Computed values

SrMg2Ag4 (I4/mmm), +1% uniaxial strain along [110] by PET-OMat-S (machine-learned potential) => volume per atom 22 Å³/atom
La₃Ni₂ (I4/mmm) by GGA-PBEsol => volume per atom 24 Å³/atom
NiAgPd₂Au₂ (P3m1) by r2SCAN meta-GGA => volume per atom 16 Å³/atom
Ti₆NbAl₅ (Cmmm) by r2SCAN meta-GGA => volume per atom 16 Å³/atom
Mg₃Hg₂STe₄ (R3m), uniaxial [1-100] strain of +1% by WC => volume per atom 32 Å³/atom
Y₂MnZn₄Ga₃ (P-4m2) by DFT-LDA => volume per atom 17 Å³/atom
Ba₃Zn₂Sn₄ (C2/m), biaxially strained by +1% in the (001) plane by r2SCAN meta-GGA => volume per atom 33 Å³/atom
NaAlS2 (R3m) by GGA-PBEsol => volume per atom 19 Å³/atom
NiPd₂CuSn₄ (C2/m) by r2SCAN meta-GGA => volume per atom 19 Å³/atom
Pu (Fddd), biaxially strained by +3.6% in the (010) plane by HSE06 hybrid DFT => volume per atom 18 Å³/atom [expt.: unstrained Pu (P21/m): volume 20.04 Å³/atom (diffraction)]
Bi₂GeO₅ (Cmc2₁), biaxially strained by +3% in the (001) plane by MACE-MPA-0 (machine-learned potential) => volume per atom 16 Å³/atom [expt.: unstrained Bi2GeO5 (Cmc21): volume 14.46 Å³/atom (diffraction)]
Bi2RuTiO6 (R-3m), at 1.5 GPa by r2SCAN meta-GGA => volume per atom 13 Å³/atom